DFT results

When In4AlP5 in I-4m2 is calculated with r2SCAN, the effective mass of electrons is 0.11 mₑ.

When ZnSrO2 in Pnma (under 12 GPa pressure) is calculated with HSE06, the theoretical bandgap energy is 3.87 eV. Experiment gives ZnSrO2 (Pnma) a band gap of 3.95 eV (nanostructure, optical absorption edge).

When Zn5S3Te2 in C2 (ε = +3% along [010], all other strain components zero) is calculated with PET-OMat-S (machine-learned potential) (remark: without LO-TO splitting), the highest optical phonon frequency at Γ is 276 cm⁻¹.

We ran PET-OMat-S (machine-learned potential) on TiCuZnAl in Pmmm and found that its cell volume per atom is 14.6 A^3/atom.

When Al3NAs2 in I-4m2 (under 12 GPa pressure) is calculated with r2SCAN, the volume strain εV is -9.628 %.

We ran PBEsol on Cu2AlGaCl8 in C2 and found that its theoretical bandgap energy is 2.22 eV.

We ran PBEsol on CdO in I4/m (uniaxial [100] strain of +1.2%) and found that its cell volume per atom is 19.1 A^3/atom. Measurements on unstrained CdO (Fm-3m) find a volume of 12.94 Å³/atom (diffraction).

We ran r2SCAN on SnRuCoMn in Pmmm and found that its minimum optical phonon frequency ω_min at the Γ point (imaginary modes negative) is 101.7 cm⁻¹.